* Nb-Cu-Co-Al compound NbCu2CoAl2 (Pmma), uniaxial [010] strain of -2%: PET-MAD-S 1.6 (machine-learned potential) atomic volume 13 Å^3/atom
* Fe6InGe (iron indium germanide) (P4/mmm): GAM net magnetic moment μ 2.0 μ_B/atom
* GeBi2Se2Te2 (R-3m): HSE average DOS within approximately ±0.2 eV of the Fermi level 0.371 states/eV per atom
* Ag2Li2TiS4 (silver lithium titanium sulfide) (I-42m): LDA heat of formation -1.0 eV/atom
* Mo4Ag3O12 (molybdenum silver oxide) (Im-3): r²SCAN volumetric mass density 6.549 g cm⁻³, average nearest-neighbor distance ⟨dNN⟩ 2.024 Å, unit-cell parameter a 7.698 Å, average Ag-site bond length (4 nearest neighbors) 2.468 Å
* rock-salt SnSe (Fm-3m), started as Pmmn: rev-vdW-DF2 heat of formation -0.5 eV/atom [experimental value: SnSe (SOL-B): formation enthalpy = -22.6 kcal/mol (298 K)]
* C6H5NO3 (P21/m), 1 GPa: rVV10 average electron effective mass 2.10 m0
* CsNaTlPO4 (I-4): WC (remark: doubtful) hole eff. mass (directional harmonic avg.) 4.103 m0
* iodine pentafluoride (Cmc21), 2 GPa: GW (G0W0 from r²SCAN) calculated lowest direct bandgap 8.426 eV
* Ti-Cr-Mn compound Ti5CrMn6 (Immm), 10 GPa: r²SCAN maximum first-shell bond length around manganese 3.008 Å, volume change -4.294 %
* La2TaNbO8 (lanthanum tantalum niobium oxide) (Pnc2), 12 GPa: TPSS hole eff. mass (directional harmonic avg.) 2.694 m0
* PbLi4P2 (lead lithium phosphide) (Cmmm): LDA (remark: doubtful: it includes the strain energy of another functional's geometry) heat of formation -0.3 eV/atom
* BaAsP2 (P-1): HSE elastic-constant Debye temperature TD 261.8 K
* cation-ordered rocksalt lithium orthoniobate: HSE calculated lowest direct bandgap 5.646 eV, shear modulus (VRH average) 64.06 GPa, Young's modulus (Voigt–Reuss–Hill average) 159.4 GPa, elastic stiffness constant C11 153.8 GPa, elastic stiffness constant C12 78.69 GPa, elastic stiffness constant C44 91.64 GPa
* LiCd2InTe4 (I-42m): GGA-PBEsol shear modulus (VRH average) 11.98 GPa, Young's modulus (Voigt–Reuss–Hill average) 32.00 GPa, elastic stiffness constant C11 41.57 GPa, elastic stiffness constant C12 26.71 GPa, elastic stiffness constant C13 27.77 GPa
* Ta-Rh-Co-Pt compound TaRhCoPt (Pmmm), under uniaxial strain of +1% in the [001] direction, other dimensions fixed: r²SCAN average DOS within approximately ±0.2 eV of the Fermi level 0.304 states/eV per atom, avg. Fermi velocity vF 3.719 10⁵ m/s, spin polarization near EF -64.74 %, maximum spin magnetic moment on a single atom 1.249 μ_B, strain energy 1.752 meV per atom, uniaxial stress σ (positive in tension) 3.987 GPa
* ordered SnS0.75Te0.25 (Amm2), +0.8% (100) biaxial strain: mBJ calculated lowest direct bandgap 0.182 eV
* HfCdSiO5 (C2/c): r²SCAN atomic volume 13 Å^3/atom
* Lu-Ir-Co compound Lu2IrCo (P4/mmm), 5 GPa: GGA-PBEsol atomic volume 17 Å^3/atom
* triclinic rubrene (C42H28): r²SCAN+D3(BJ) (remark: doubtful: the cell isn't fully relaxed) calculated lowest direct bandgap 1.358 eV [experimental value: optical gap = 2.4 eV (lowest singlet exciton)]
* Sr3Ca3SeTeS4 (C2): r²SCAN calculated bandgap energy 2.4 eV
* PbSn5Se6 (C2/m): r²SCAN heat of formation -0.5 eV/atom
* LaIr2GaSi (lanthanum iridium gallium silicide) (I4mm): GGA-PBEsol (remark: without LO-TO splitting) top zone-centre optical mode 378 1/cm
* Fe-Ir-Al compound Fe4IrAl5 (P4/mmm), -1.6% (001) biaxial strain: GGA-PBEsol unit-cell parameter a 2.837 Å, unit-cell parameter c 14.54 Å, volumetric mass density 7.811 g cm⁻³, average nearest-neighbor distance ⟨dNN⟩ 2.465 Å, shortest Al–neighbor distance in the first coordination shell 2.449 Å, maximum first-shell bond length around aluminum 3.198 Å
* Al2CuPSe2 (I-4m2): LDA heat of formation -0.6 eV/atom
* Zn2Sn4Pb2SeS7 (P1): M06-HF calculated lowest direct bandgap 5.994 eV
* NaCuIn2Se4 (sodium copper indium selenide) (Fmm2): Hartree-Fock median energy of optical excitations 12.54 eV
* Sc-Fe-In compound Sc2FeIn (P4/mmm): OFR2 heat of formation -0.3 eV/atom
* Ta7CrAu4 (I4mm): HSE atomic volume 17 Å^3/atom
* CClN (Pmmn): LDA atomic volume 18 Å^3/atom [experimental value: volume = 21.63 Å³/atom (diffraction)]
* Ga2Se2Te (I41md), +1% biaxial strain in the (100) plane: r²SCAN hole eff. mass (directional harmonic avg.) 0.502 m0, strain energy 0.893 meV per atom, avg. in-plane stress (+ = tension) 0.574 GPa
* FePdP (iron palladium phosphide) (P4/nmm): PET-OMat-S (machine-learned potential) heat of formation -0.5 eV/atom